First-principles data

CrB-type YGe (Cmcm); DFT (r2SCAN); density 5.901 g/cm³; mean distance to the nearest neighbour 2.829 Å; lattice constant a 4.282 Å; lattice constant b 10.73 Å; lattice constant c 3.955 Å; mean distance from the Y site to its 7 nearest neighbours 3.041 Å; vs experiment: a = 4.262, b = 10.694, c = 3.941 Å (powder, diffraction, on the paper's own axes)
Cu$_2$InGaTe$_4$ (I-4); DFT (r2SCAN); density 5.921 g/cm³; mean distance to the nearest neighbour 2.615 Å; lattice constant a 6.130 Å; lattice constant c 12.27 Å; mean distance from the Te site to its 4 nearest neighbours 2.659 Å